Computed values

crystal  space group  system  theory  remark  V/N [Å³ per atom]  experimental value
Mg3V2O8  Cmce  -  DFT-r2SCAN  -  11.0  -
Co8MoNb2Ta  P3m1  -  DFT-HSE06  doubtful  13.3  -
TiPdGe  P-62m  -  vdW-DF3-opt2  -  15.5  volume = 15.52 Å³/atom (293 K, diffraction)
TaNbAsP  Cm  -  DFT-PBEsol  -  16.3  -
InCu2Y2  P4/mbm  -  r2SCAN+rVV10  -  20.8  -
Sc2CaO4  Pnma  +4.5% uniaxial strain parallel to [010]  DFT-r2SCAN  -  12.1  unstrained Sc2CaO4 (Pnma): volume = 11.80 Å³/atom (diffraction)
Ca2Ge3O8  C2/m  -  DFT-PBEsol  -  11.7  -
C10H10Cl6IN2P  C2/m  -  HSE06+D3(BJ)  -  14.7  -